Calculated properties

beta-Y2Si2O7 [C2/m], +3% uniaxial strain along [001]
functional: r²SCAN
orientationally averaged effective hole mass (harmonic average): 2.906 m_e
strain energy Es: 4.345 meV/atom
tension-positive uniaxial stress: 3.838 GPa

ScInSi2O7 [C2], +1% biaxial strain in the (001) plane
functional: GGA-PBEsol
lattice parameter a: 6.636 Å
b-axis length: 8.668 Å
c: 4.673 Å
density: 4.159 g/cm^3
average nearest-neighbor distance: 1.723 Å
minimum first-shell coordination distance d_min of Sc: 2.090 Å

InBP2 [P3m1, trigonal]
functional: PET-MAD-S 1.6 (machine-learned potential)
E_f: 0.06 eV/atom

GaInO3 [P6_3/mmc, hexagonal]
functional: GGA-PBE
lattice parameter a: 3.369 Å
c: 12.22 Å
density: 6.429 g/cm^3
average nearest-neighbor distance: 2.017 Å
experimental value: a = 3.31, c = 12.039 Å (diffraction)

Ru2NiAgAl4 [R-3m]
functional: LDA
E_f: -0.51 eV/atom

Ti2SrBaO6 [Fm-3m, cubic], +1.5% biaxial strain in the (001) plane
functional: PET-OMat-S (machine-learned potential)
volume: 13.0 Å³/atom

InS [Pnnm, orthorhombic], +2.4% biaxial strain in the (100) plane
functional: GGA-PBE
volume: 26.0 Å³/atom
experimental value: unstrained InS (Pnnm): volume 23.29 Å³/atom (diffraction)

rutile-type SiO2, +1.2% uniaxial strain along [110]
functional: r²SCAN
lowest zone-center optical phonon frequency (negative if imaginary): 234.0 1/cm
ε∞ (isotropic average): 3.262
experimental value: unstrained SiO2 (amorphous): electronic permittivity 2.1